Compound  Symmetry  Case  experiment  Functional  Remark  Result
Ba2GaTe4  P21/m  -  -  PET-OMAD-S (machine-learned potential)  -  min. optical phonon freq. at Γ (imag. as negative) 31.45 cm-1
C11H8BrN3O  P-1  at 2 GPa  C11H8BrN3O (P-1) at ambient pressure: volume 11.07 Å³/atom (298 K, diffraction)  PET-OMat-S+D3(BJ) (machine-learned potential)  -  atomic volume 9.4 Å3/atom
BaAuGa2  Cmcm  -  -  PET-OMAD-S (machine-learned potential)  -  bulk modulus B_0 49 GPa
CdHg4SeTe4  Imm2  -  -  GGA-PBEsol  -  atomic volume 33.2 Å3/atom
NaBeAs  P63/mmc  (10-10)-plane biaxial strain: -2%  -  HSE12s  -  computed electronic band gap 1.82 eV
ZnSc4As4S  R3m  uniaxial [11-20] strain of -0.5%  -  r²SCAN  -  atomic volume 26.7 Å3/atom
HfFeBC  P4/nmm  +1.5% biaxial strain in the (001) plane  -  PET-OMat-S (machine-learned potential)  not the ground state  elastic strain energy 6.996 meV per atom; mean in-plane stress σ_∥ (positive = tensile) 6.798 GPa
C7H10O5  P1  at 3 GPa  -  r²SCAN+D3(BJ)  without LO-TO splitting  maximum zone-center phonon frequency (no LO-TO splitting) 3213 cm-1
BaMnOsO6  P-31c  -  -  r²SCAN  doubtful  formation energy from the elements -1.92 eV per atom
MgV2O5  Cmcm  uniaxial [001] strain of -1.2%  -  r²SCAN  -  atomic volume 12.6 Å3/atom
NbSi2C3  P3m1  P = 3 GPa  -  r²SCAN  -  computed electronic band gap 0.00 eV
Mn2CoFe3  Cmmm  -  -  GGA-PBEsol  -  ρ 9.273 g/cm^3; average nearest-neighbour interatomic distance 2.411 Å; lattice parameter a 3.430 Å; lattice parameter b 10.27 Å; c 3.422 Å; average distance from the Fe site to its 12 nearest neighbors 2.421 Å
MgNi2Ga  Pm-3m  -  -  SOGGA  doubtful  energy per atom referenced to the Fm-3m atomic arrangement 2.187 meV per atom
Cs5AuO2Se  P4/mmm  at the lattice parameters of Cs5AuO2Te  -  GGA-PBEsol  -  threshold energy for strong absorption (10 per micrometer) 2.518 eV; R at 589 nm 15.62 %; real refractive index (589 nm) 2.306; extinction coefficient k at 589 nm 0.051; real refractive index (193 nm) 1.529; extinction coefficient k at 193 nm 0.907
Au2ClF3  C2  C2 ordered phase, 38% dissimilar pairs  -  PBEsol+D3  doubtful: it includes the strain energy of another functional's geometry  ΔE relative to the C2 ordered structure (50% unlike pairs) 27.35 meV per atom
elpasolite Cs2KCrF6  -  -  -  PBEsol+SOC  -  largest atomic spin magnetic moment 2.793 μB; largest absolute orbital contribution to an atom's magnetic moment 0.035 μB
Co7RhNi2  P3m1  -  -  r²SCAN  -  lattice parameter a 2.519 Å; c 20.19 Å; ρ 9.469 g/cm^3; average nearest-neighbour interatomic distance 2.447 Å
PbGe3C2  P3m1  -0.75% biaxial strain in the (11-20) plane  -  HSE  -  computed electronic band gap 0.00 eV
LaNiAs  P63/mmc  -  -  GGA-PBEsol  -  atomic volume 19.9 Å3/atom
Y3InS6  Cmc21  -2.25% strain along [100], no Poisson relaxation  -  GGA-PBEsol  doubtful  harmonic average of the effective mass of holes over crystal directions 0.581 m0
Ta4IrZn3  Pmmm  -  -  PET-MAD-S 1.6 (machine-learned potential)  -  min. optical phonon freq. at Γ (imag. as negative) 90.07 cm-1
CaB2O3F2  P31m  -  -  EV93  -  mean high-frequency relative permittivity 2.640; directionally averaged long-wavelength refractive index 1.625; double refraction (n_e − n_o) -0.022
Ni2Co7  Immm  (100)-plane biaxial strain: -1%  -  r²SCAN  -  net magnetic moment μ 1.58 μB per atom
YLu2TaO7  Cmcm  (001)-plane biaxial strain: +2.25%  -  SevenNet-0 (machine-learned potential)  -  elastic strain energy 11.18 meV per atom; mean in-plane stress σ_∥ (positive = tensile) 6.033 GPa
CoPt2Ni5  I4/mmm  -1.5% uniaxial strain along [001]  -  DFT-LDA  -  density of states within about 0.2 eV of the Fermi energy 1.468 states/eV per atom; spin polarization ratio near the Fermi energy -60.50 %; largest atomic spin magnetic moment 1.813 μB
K2NiCoH6  P-3m1  -  -  GGA-PBEsol  -  net magnetic moment μ 0.03 μB per atom
ordered Sn0.4Si0.2Ge0.4  R3m  (0001)-plane biaxial strain: +1.2%  -  GGA-PBEsol  -  atomic volume 27.2 Å3/atom
RuOCl2  Immm  -  -  rVV10  -  atomic volume 18.6 Å3/atom
C6H16O14  P-1  P = 2 GPa  -  HSE06+D3  -  lattice parameter a 6.007 Å; lattice parameter b 6.732 Å; c 7.100 Å; ρ 2.112 g/cm^3; average nearest-neighbour interatomic distance 1.050 Å; shortest center-to-vertex distance in the H coordination polyhedron 0.972 Å
Nb2Co8NiAl  P3m1  -  -  GGA-PBEsol  -  density of states within about 0.4 eV of the Fermi energy 1.376 states/eV per atom; spin polarization ratio near the Fermi energy -11.20 %; largest atomic spin magnetic moment 1.074 μB
Sc4MoIr3  I4/mmm  -  -  HSE  doubtful  formation energy from the elements -0.80 eV per atom
Heusler TiPd2Al  Fm-3m  -  -  GGA-PBEsol  -  atomic volume 14.7 Å3/atom